Simulation summary

AlInPAs (space group R3m, #160), (0001) biaxial strain, ε = -0.5% | GFN1-xTB (tight binding) | mean atomic volume: 23.5 Å³ per atom
Mo3NbS8 (space group Pmm2, #25), under uniaxial strain of +4.5% in the [001] direction, other dimensions fixed | LDA | theoretical Eg: 0.00 eV
Tl2Al2SO3 (space group R-3m) | LDA | electron band mass: 0.39 m_0
Pb3HfTi2O9 (space group Cmmm) | BLYP (remark: doubtful) | direction-averaged hole mass mh (harmonic mean): 1.695 m_0
Au3IrN (space group Pm-3m, #221) | GGA-PBE | density of states N(E) averaged over approximately EF ± 0.2 eV: 0.816 states/eV per atom
CsCl-type AgCd, using the MgAg cell parameters | GGA-PBE | bulk modulus B0: 94 GPa
Ti4InAlN2 (space group P-6m2) | LDA (remark: doubtful: it includes the strain energy of another functional's geometry) | E_form: -1.43 eV per atom
InGd3C (space group Pm-3m, #221) | GGA-PBE | maximum site-projected spin moment: 6.816 μB
MnNi2Si (space group Fm-3m) | r²SCAN | mean atomic volume: 11.4 Å³ per atom
CSi7 (space group Pm, #6), [100] axis strained uniaxially by -4.5% | GFN1-xTB (tight binding) | density of states N(E) averaged over approximately EF ± 0.2 eV: 0.042 states/eV per atom | energy difference ΔE with respect to the unstrained lattice: 22.45 meV/atom | uniaxial tensile stress (negative in compression): -8.305 GPa
Al3As2Sb (space group Imm2, #44), [010] axis strained uniaxially by -1% | r²SCAN | theoretical Eg: 1.41 eV
ordered CdSe0.5S0.5, 2D form | rev-vdW-DF2 | conduction band minimum below the vacuum level: 4.83 eV
HfSn2GeSi2N8 (space group Pm, #6), (001) biaxial strain, ε = -1.6% | LDA | energy difference ΔE with respect to the unstrained lattice: 5.021 meV/atom | mean in-plane normal stress in the tension-positive convention: -3.797 GPa
SnZnAu2Te4 (space group I-42m, #121), sheared by +3.38% between the [110] and [001] axes | GGA-PBE | density of states at the Fermi energy: 0.196 states/eV per atom
InCuGa2O4 (space group P-6m2) | MACE-MPA-0 (machine-learned potential) | mean atomic volume: 12.4 Å³ per atom
Ga2MgSiO6 (space group P-6m2, #187), under 4.5 GPa pressure | GGA-PBEsol | mean atomic volume: 9.8 Å³ per atom
NbLi7O6 (space group R3, #146) | HSE06@PBE | theoretical Eg^dir: 6.112 eV
AlGaInP3 (space group Cm, #8), [010] axis strained uniaxially by +1% | GGA-PBEsol | electron band mass: 0.36 m_0
AlRuBi2O6 (space group C2/m, #12) | GGA-PBEsol | mean atomic volume: 11.7 Å³ per atom
ordered Ge0.25Si0.75 (space group Pmn2_1, #31), (001) biaxial strain, ε = -1.5% | GGA-PBEsol | mean atomic volume: 20.3 Å³ per atom
ZrN (space group P6_3/mmc, #194) | PET-OMat-S (machine-learned potential) | mean atomic volume: 12.6 Å³ per atom; vs experiment: ZrN (Fm-3m): volume 11.99 Å³/atom (diffraction)
AgGaS2 (space group P-4m2) | WC (remark: doubtful: it includes the strain energy of another functional's geometry) | E_form: -0.48 eV per atom; vs experiment: AgGaS2 (I-42d): formation enthalpy -302.8 kJ/mol (298 K, EMF)
ZnO (space group P4/mmm, #123), (001) biaxial strain, ε = -1% | rev-vdW-DF2 | energy difference ΔE with respect to the unstrained lattice: 4.856 meV/atom | mean in-plane normal stress in the tension-positive convention: -5.298 GPa
cubic ZrCaO3 (space group Pm-3m, #221) | rigid-ion Morse (force field) | minimum optical phonon frequency ω_min at the Γ point (imaginary modes negative): -92.63 cm⁻¹